DFT results

orthorhombic ordered Sc0.5In0.5N (space group Pmmn, No. 59)
functional: DFT (LDA)
⟨ε_∞⟩: 9.091

NaInSi2O6 clinopyroxene
functional: DFT-PBE
⟨ε_∞⟩: 3.030
long-wavelength refractive index n_∞ averaged over polarisation directions: 1.741
lab value: refractive index 1.693 (at 589 nm, petrographic microscope)

Y3BiO4SeS (space group Amm2)
functional: DFT-PBEsol
⟨ε_∞⟩: 7.077
long-wavelength refractive index n_∞ averaged over polarisation directions: 2.660

tetragonal ordered Cs0.5Rb0.5H (space group P4/mmm, No. 123)
functional: DFT-PBEsol
⟨ε_∞⟩: 3.128
long-wavelength refractive index n_∞ averaged over polarisation directions: 1.769